{"compound": "Bi2ThO4Te", "space_group": "P4/mmm", "method": "HSE06", "remark": "without spin-orbit coupling", "calculated energy band gap [eV]": 0.25}
{"compound": "NaInP2S6", "space_group": "R3, no. 146", "method": "r2SCAN+rVV10", "calculated energy band gap [eV]": 2.35}
{"compound": "HfTaSi", "space_group": "Pnma, no. 62", "method": "r2SCAN", "calculated energy band gap [eV]": 0.00}
{"compound": "SrSi7N10", "space_group": "Pc, no. 7", "method": "r2SCAN", "calculated energy band gap [eV]": 4.56}
{"compound": "Mg31Zn8RuO40", "space_group": "P4/mmm, no. 123", "method": "HSE06", "calculated energy band gap [eV]": 2.67}
{"compound": "Fe24PoS47", "space_group": "Pm, no. 6", "method": "r2SCAN", "calculated energy band gap [eV]": 1.22}
{"compound": "B3ON2F", "space_group": "P2_1/c, no. 14", "method": "DD-r2SCANH", "calculated energy band gap [eV]": 8.39}
{"compound": "ZnSnN2", "space_group": "P3m1, no. 156", "method": "HSE06", "calculated energy band gap [eV]": 1.77}
{"compound": "MgSc2Se4", "space_group": "P2_1/c, no. 14", "method": "r2SCAN", "calculated energy band gap [eV]": 1.13, "measured": "MgSc2Se4 (Fd-3m): optical gap 2.3 eV (a weak edge, below a stronger one near 2.8 eV, at 295 K, from a Tauc plot of absorption, on a powder)"}
{"compound": "PbF2", "space_group": "P42/mnm", "method": "HSE06", "calculated energy band gap [eV]": 4.88, "measured": "PbF2 (CaF2 type, Fm-3m): band gap 5.0 eV (approximate)"}
{"compound": "Pb3Cd2S3F4", "space_group": "C2, no. 5", "method": "G0W0 with spin-orbit coupling", "calculated energy band gap [eV]": 3.35}
{"compound": "MgNiO3", "space_group": "P-31c, no. 163", "method": "HSE06", "calculated energy band gap [eV]": 2.83}
{"compound": "weberite-type Ag2ZnAlF7", "method": "HSE06", "calculated energy band gap [eV]": 3.87}
{"compound": "Pb2Si15O32", "space_group": "P1", "method": "HSE06", "calculated energy band gap [eV]": 5.29}
{"compound": "SrCu2TiO4", "space_group": "P-1, no. 2", "method": "HSE06", "calculated energy band gap [eV]": 2.80}
{"compound": "Sr2BeAs2", "space_group": "Ibam, no. 72", "method": "DD-RSH-CAM with spin-orbit coupling", "calculated energy band gap [eV]": 1.44}